DFT results

crystal & symmetry & case & experimental value & functional & remark & result \\
\hline
C$_{5}$H$_{6}$N$_{4}$S & #4 & - & - & RS-DDH & - & theoretical min. direct gap 3.101 eV \\
Re3MoS4Te4 & R3m & - & - & PBEsol & - & average DOS within approximately ±0.4 eV of the Fermi level 0.302 states/eV per atom \\
ordered Mo$_{0.5}$W$_{0.5}$N & #187 & - & - & HSE06 & - & theoretical E$_{gap}$ 0.0 eV \\
MgPt$_{4}$Ni$_{2}$Pd$_{2}$ & #44 & - & - & PBEsol & - & magnetic moment per atom 0.1 μB per atom \\
defect chalcopyrite cadmium aluminum selenide & #82 & +1.6% biaxial strain parallel to (001) & unstrained CdAl2Se4 (I-4): volume 25.20 Å³/atom (diffraction) & r2SCAN & - & mean atomic volume 26 Å^3/atom \\
Ag$_{2}$PbSiSe$_{2}$Te$_{2}$ & #5 & - & - & LDA & - & harmonic average of the effective mass of holes over crystal directions 0.534 m_0 \\
Ge$_{8}$SiC$_{7}$ & #156 & - & - & LDA & - & average DOS within approximately ±0.4 eV of the Fermi level 0.244 states/eV per atom \\
Ga$_{5}$Te$_{6}$ & #12 & - & - & MACE-MPA-0 (machine-learned potential) & - & mean atomic volume 27 Å^3/atom \\
Bi$_{2}$GeO$_{5}$ & #36 & - & volume 14.46 Å³/atom (diffraction) & PBEsol & - & mean atomic volume 14 Å^3/atom \\
Ca$_{2}$Ge$_{3}$O$_{8}$ & #12 & - & - & WC & - & CBM effective mass 0.37 m_0 \\
CaPt$_{2}$GaSi & #129 & - & - & HSE06 & doubtful: it includes the strain energy of another functional's geometry & E$_{form}$ -1.0 eV/atom \\
C$_{2}$H$_{6}$N$_{10}$S$_{2}$ & #2 & - & - & r2SCAN+D3(BJ) & doubtful: two programs disagree under rVV10 & CBM effective mass 2.83 m_0 \\
C$_{6}$H$_{7}$NS$_{3}$ & #11 & - & - & r2SCAN+D3(BJ) & doubtful & harmonic average of the effective mass of holes over crystal directions 1.654 m_0 \\
Sc$_{2}$Ni$_{4}$AlSi$_{3}$ & #115 & - & - & r2SCAN & - & E$_{form}$ -0.8 eV/atom \\
HgIn$_{2}$O$_{4}$ & #227 & - & - & HSEsol & - & theoretical E$_{gap}$ 1.5 eV \\
C$_{12}$H$_{36}$Cl$_{12}$O$_{6}$S$_{6}$Tc$_{3}$ & #2 & at p = 3 GPa & - & vdW-DF-cx & - & magnetic moment per atom 0.1 μB per atom \\
Ru$_{4}$FeGa$_{5}$ & #123 & - & - & r2SCAN & - & mean atomic volume 13 Å^3/atom \\
alpha-CV$_{2}$ & - & at p = 10 GPa & - & HSE06 & - & average DOS within approximately ±0.4 eV of the Fermi level 0.327 states/eV per atom \\
MoOs$_{3}$ & #59 & - & - & MACE-MPA-0 (machine-learned potential) & - & mean atomic volume 15 Å^3/atom \\
Co$_{3}$Mo$_{2}$Al & #123 & - & - & MACE-MPA-0 (machine-learned potential) & - & bulk modulus B$_{0}$ 250 GPa \\
L10 AuCu & P4/mmm & -3% biaxial strain in the (100) plane & - & HSE06 & - & theoretical E$_{gap}$ 0.0 eV \\
Y4PSb3 & Cmmm & - & - & r2SCAN & - & theoretical E$_{gap}$ 0.0 eV \\
Ru$_{4}$CoAu$_{4}$ & #139 & -3.6% biaxial strain parallel to (100) & - & PET-OMat-S (machine-learned potential) & - & mean atomic volume 15 Å^3/atom \\
NbSn2Se2S4 & C2/m & - & - & r2SCAN+D3(BJ) & - & cell parameter a 13.61 Å; lattice constant b 3.597 Å; cell length c 8.849 Å; density ρ 4.858 g/cm3; average nearest-neighbor distance 2.541 Å; angle β between the conventional lattice vectors a and c 103.4 ° \\
TiMoCo$_{3}$Pt$_{3}$ & #115 & -2.25% biaxial strain parallel to (001) & - & r2SCAN & - & average DOS within approximately ±0.2 eV of the Fermi level 0.642 states/eV per atom; spin polarisation near the Fermi level -32.20 %; largest single-site spin moment (m$_{max}$) 1.744 μ_B \\
CBr3F & Pnma & - & - & HSE06+D3(BJ) & - & mean atomic volume 26 Å^3/atom \\
In4N2PAs & Aem2 & - & - & r2SCAN & - & mean atomic volume 21 Å^3/atom \\
Ba2CdN2 & I4/mmm & +1% uniaxial strain along [110], other dimensions held & - & r2SCAN & - & harmonic average of the effective mass of holes over crystal directions 0.725 m_0; E(ε) − E(0) 0.484 meV/atom; stress along the uniaxial loading direction (positive for tension) 0.847 GPa \\
Pb$_{2}$SeBr$_{2}$ & #166 & - & - & rev-vdW-DF2 & - & elastic stiffness constant C$_{13}$ 14.28 GPa; elastic stiffness constant C$_{33}$ 24.95 GPa; elastic stiffness constant C$_{44}$ 10.37 GPa; ν (Hill average) 0.283 \\
BiAs$_{7}$Se$_{12}$ & #6 & - & - & N12 & - & theoretical min. direct gap 0.655 eV \\
tetragonal CHN & I4mm & at 0.5 GPa & - & LDA & - & lowest optical phonon frequency at Γ (imaginary shown as negative) 280.1 cm⁻¹ \\
W$_{2}$MoNi & #225 & - & - & EAM (force field) & - & isotropic shear modulus μ (Hill approximation) 113.1 GPa; aggregate Young's modulus Y (VRH) 297.4 GPa; elastic stiffness constant C$_{11}$ 400.8 GPa; elastic stiffness constant C$_{12}$ 201.0 GPa; elastic stiffness constant C$_{44}$ 122.9 GPa; ν (Hill average) 0.315 \\